Simulation summary

Crystal	Space group	Case	Method	Result	experimental value
YLu3C3	R3c, no. 161	temperature: 600, bands: hse06, carriers: holes, doping: 19	AMSET without the carriers' screening of phonons (r²SCAN's bands fitted to HSE06's, with spin-orbit coupling)	μ_h (AMSET, 600 K) 49 cm²/Vs; second-best-axis μ_p at 600 K computed with AMSET 51 cm²/Vs; polar optical phonon (POP) fraction of intrinsic hole scattering at 600 K 96 %; hole POP scattering rate at 600 K (undoped crystal) 99.8 per ps; μ_h (p = 10¹⁹ cm⁻³, 600 K, AMSET) 45 cm²/Vs; electrical conductivity σ computed with AMSET for 10¹⁹ cm⁻³ hole doping at 600 K 72 S/cm	-
trigonal BaSi2	P-3m1, no. 164	-	anisotropic Eliashberg theory in PBEsol	T_c (aniso. Eliashberg) 0.4 K	superconducting temperature = 6.8 K (EuGe2 type)
SnGeO4	Cmmm, no. 65	temperature: 300	r²SCAN+rVV10	LTC in the direction of easiest heat flow at 300 K from the phonon Boltzmann equation at the r2SCAN level 39.33 W/m·K; lattice contribution to the thermal conductivity at 300 K (directional average, single isotope per element, r2SCAN + BTE) 35.48 W/m·K; four-phonon scattering fraction for heat-carrying modes at 300 K from the Boltzmann transport equation with r2SCAN 4.0 %; phonon MFP at 50% of cumulative κ_L at 300 K from the Boltzmann transport equation with r2SCAN 64.9 nm; aa component of the lattice thermal conductivity tensor at 300 K (BTE with r2SCAN force constants) 36.14 W/m·K; κ_L along b at 300 K (r2SCAN, phonon BTE) 26.74 W/m·K	-
gamma-GeTe	Pnma	-	HSE06 with spin-orbit coupling where it matters, at 300 K	valence-band DOS effective mass m_d* from HSE06 0.21 m_0	-
AlHg2CuTe4	I-42m, no. 121	temperature: 300	Boltzmann equation in r²SCAN	Tr(κ_L)/3 at 300 K from DFT (r2SCAN) and the Boltzmann transport equation 1.51 W/m·K; r2SCAN BTE phonon thermal conductivity κ_ph in the direction of poorest heat conduction at 300 K 1.06 W/m·K; κ_L,max/κ_L,min at 300 K (r2SCAN, BTE) 1.64; mean relative phonon linewidth at 300 K (BTE, r2SCAN) 3.99 %; fraction of the phonon thermal conductivity carried by interband tunneling at 300 K (r2SCAN BTE) 5.61 %	-
Nb2NaCO2	P6_3/mmc, no. 194	-	r²SCAN	B_0 166 GPa	-
InAuMgS3	R3m, no. 160	-	HSEsol	theoretical smallest valence-to-conduction band separation at the same k-point 2.64 eV; theoretical band gap including spin-orbit coupling 2.50 eV; mass per unit volume 5.19 g/cm³; signed distance to the hull of all other phases (positive above) 29 meV/atom	-
VNbLaBaO6	P-42_1m, no. 113	-	r²SCAN	largest atom-resolved magnetic moment 1.61 Bohr magnetons; saturation magnetization 0.00 T; absolute value of the spin polarization at E_F 0.00 %; ferromagnetic stabilization energy relative to the lowest competing magnetic order -128 meV per magnetic atom	-
SrNb2O6	P21/c	-	r²SCANh	theoretical smallest valence-to-conduction band separation at the same k-point 4.39 eV; theoretical band gap including spin-orbit coupling 4.39 eV; mass per unit volume 5.17 g/cm³; signed distance to the hull of all other phases (positive above) -33 meV/atom	band gap = 4.18 eV (powder, UV-vis diffuse reflectance absorption edge), density = 5.11 g/cm³ (monoclinic, 298 K)
ReB	P63/mmc	-	r²SCAN	cell volume per atom 10 Å^3/atom	-
BiAsO4	P2_1/c, no. 14	window: 700 1400	r²SCAN+rVV10	phonon frequency ω of the strongest Raman-active mode with 700 < ω < 1400 cm⁻¹ 843 1/cm; dS/dΩ of the strongest Raman line within 700–1400 cm⁻¹ 284.2 10⁻⁹ per cm and steradian; total Raman scattering efficiency in the 700–1400 cm⁻¹ range (excluding LO modes) 503.6 10⁻⁹ per cm and steradian; area of the most intense Raman band in the 700–1400 cm⁻¹ range as a percentage of the full-spectrum area 19 %; frequency of the highest optical mode at q = 0 neglecting LO–TO splitting 850 1/cm	-
Ti2AlN	P63/mmc	-	r²SCAN	formation energy from the elements -1.3 eV per atom	-
BiHfSb	P4/nmm, no. 129	-	r²SCAN+rVV10	B_0 90 GPa	-
(10-14) RhAu2FeO4 surface	R-3m, no. 166	-	r²SCAN+U	ionisation energy 5.0 eV	-
WO2	Pmn21	-	HSE	cell volume per atom 11 Å^3/atom	WO2 (P21/c): volume = 11.09 Å³/atom (diffraction)
B2O3	Pbcn, no. 60	-	r²SCAN	formation energy from the elements -2.5 eV per atom	B2O3 (α, hexagonal, P3121): formation enthalpy = -302 kcal/mol (298 K)
SnPt2O6	P2/m, no. 10	-	HSE	cell volume per atom 17 Å^3/atom	-
MoBa2O5	P2_12_12_1, no. 19	-	r²SCAN	B_0 70 GPa	-
L12 Al3Sc	-	spin-orbit: if heavy	anisotropic Eliashberg theory in r²SCAN	anisotropic Migdal–Eliashberg critical temperature T_c (r²SCAN, SOC-corrected where applicable) 0.0 K	-
BaSb2F12	P-1, no. 2	-	r²SCAN+rVV10	frequency of the lowest Γ-point optical mode 63 1/cm; maximum zone-center phonon frequency with LO-TO splitting 722 1/cm; static dielectric constant perpendicular to the layers 5.08	-
Mn2GeAs3	Imm2, no. 44	-	r²SCAN	B_0 59 GPa	-
CrAgP2S6	P312, no. 149	-	r²SCAN	cell volume per atom 20 Å^3/atom	CrAgP2S6 (P2/c): volume = 20.25 Å³/atom (293 K, diffraction)
Pd2Fe6LaNaSb24	R-3, no. 148	temperature: 300	r²SCAN	κ_L along c at 300 K (r2SCAN-BTE) 3.58 W/m·K	-
Te2Se	C2/m, no. 12	-	r²SCAN+rVV10	width of the hyperbolic energy window 0.91 eV; CIE 1976 a,b chroma 0.0; L* value 96; a* value 0.00; color coordinate b* 0.0; lowest plasma energy ħω_p over all polarisations 1.69 eV	-